Simulation summary

| Compound | Symmetry | Case | Method | Remark | Result | expt. |
|---|---|---|---|---|---|---|
| cesium sodium zirconium fluoride CsNaZrF<sub>6</sub> | P312 | - | SCAN0 | - | computed direct gap E<sub>g</sub>,dir 10.19 eV | - |
| NiTa2O6 | P42/mnm | - | DFT-PBEsol | - | maximum atom-resolved spin moment 1.559 μB | ordered moment = 1.6 μB (for Ni, 1.5 K, neutron powder diffraction) |
| 1T-HfS<sub>2</sub> | - | ε<sub>biax</sub> = +1.5% in the (0001) plane | HSE06+D3(BJ) | - | computed direct gap E<sub>g</sub>,dir 2.576 eV; energy difference ΔE with respect to the unstrained lattice 5.061 meV per atom; average in-plane normal stress (+ tensile, − compressive) 2.665 GPa | - |
| tungsten fluoride WF<sub>3</sub> | C2/m | ε<sub>biax</sub> = +2.4% in the (001) plane | HISS | - | computed bandgap 1.32 eV | - |
| Cd3In3P3SeS2 | Cm | - | HISS | - | atomic volume 25.6 Å³/atom | - |
| intermetallic LaNi<sub>2</sub>Mg | R-3m | - | DFT-PBEsol | - | near-Fermi-level density of states (DOS, window half-width ≈ 0.2 eV) 0.635 states/eV per atom; mean Fermi speed 3.501 10⁵ m/s; G<sub>H</sub> 28.46 GPa; aggregate Young's modulus Y (VRH) 74.87 GPa; elastic constant C<sub>11</sub> 112.2 GPa; elastic constant C<sub>12</sub> 55.37 GPa | - |
| calcium titanium iridium germanide CaTiIr<sub>2</sub>Ge | I-4m2 | - | HISS | - | bulk elastic modulus 153 GPa | - |
| intermetallic La<sub>2</sub>NiZn | Fm-3m | - | optB88-vdW | - | near-Fermi-level density of states (DOS, window half-width ≈ 0.2 eV) 0.929 states/eV per atom; mean Fermi speed 3.861 10⁵ m/s | - |
| MgZn3Te4 | P-43m | -1.5% biaxial strain in the (110) plane | DFT-r2SCAN | - | low-frequency dielectric constant 9.6 | - |
| ilmenite-type NaMnCl<sub>3</sub> | - | ε<sub>biax</sub> = -1.5% in the (11-20) plane | DFT-HSE06 | - | maximum atom-resolved spin moment 4.620 μB; energy difference ΔE with respect to the unstrained lattice 1.526 meV per atom; average in-plane normal stress (+ tensile, − compressive) -0.700 GPa | - |
| ordered In<sub>0.75</sub>Ga<sub>0.25</sub>As<sub>0.75</sub>Sb<sub>0.25</sub> | R3m | - | DFT-HSE06 | - | lowest zone-center optical phonon frequency (negative if imaginary) 36.57 1/cm | - |
| Ba2RhPd | R3m | +2.25% uniaxial strain along [1-100] | r2SCAN+rVV10 | - | computed bandgap 0.00 eV | - |
| titanium tungsten silicide TiWSi | Pnma | - | DFT-PBEsol | - | near-Fermi-level density of states (DOS, window half-width ≈ 0.4 eV) 0.474 states/eV per atom | - |
| cadmium tin zinc telluride CdSnZn<sub>2</sub>Te<sub>4</sub> | I-4 | uniaxial strain ε = -1.5% along [001] | PBEsol+D3(BJ) | - | computed direct gap E<sub>g</sub>,dir 1.425 eV | - |
| InGaOSe<sub>2</sub> | Cc | - | DFT-r2SCAN | doubtful: it relaxed to a cell whose proportions differ from the given one's by over 8% | ΔH<sub>f</sub> -0.91 eV per atom | - |
| ordered Ge<sub>0.5</sub>Si<sub>3.5</sub>C | R3m | - | DFT-HSE06 | - | atomic volume 16.3 Å³/atom | - |
| ordered Ta<sub>0.25</sub>Nb<sub>0.75</sub>NO | Cm | - | DFT-r2SCAN | - | ΔH<sub>f</sub> -1.98 eV per atom | - |
| gallium tantalum oxide GaTaO<sub>4</sub> | Cmmm | - | optB88-vdW | - | effective mass of electrons 0.61 m_0 | - |
| ordered AcLuTe<sub>2.5</sub>S<sub>0.5</sub> | Cm | ε<sub>biax</sub> = -1.6% in the (010) plane | DFT-PBEsol | - | lowest zone-center optical phonon frequency (negative if imaginary) 38.83 1/cm | - |
| ordered CuIn<sub>0.5</sub>Al<sub>0.5</sub>S<sub>2</sub> | I-42m | - | DFT-r2SCAN | - | atomic volume 19.7 Å³/atom | - |
| PbGe<sub>4</sub>SSe<sub>4</sub> | R3m | - | WC | doubtful: it includes the strain energy of another functional's geometry | ΔH<sub>f</sub> -0.34 eV per atom | - |
| gold gallium sulfide AuGaS<sub>2</sub> | R-3m | - | DFT (LDA) | without LO-TO splitting | highest-frequency Γ mode without LO–TO splitting 455 1/cm | - |
| silver lithium lanthanum phosphide AgLi<sub>2</sub>LaP<sub>2</sub> | P-3m1 | - | DFT-PBEsol | doubtful: the gap is so narrow that the bands may be inverted | effective mass of electrons 0.09 m_0 | - |
| intermetallic VPd<sub>2</sub> | Immm | uniaxial strain ε = -0.8% along [001] | MEAM (force field) | without LO-TO splitting | highest-frequency Γ mode without LO–TO splitting 253 1/cm | - |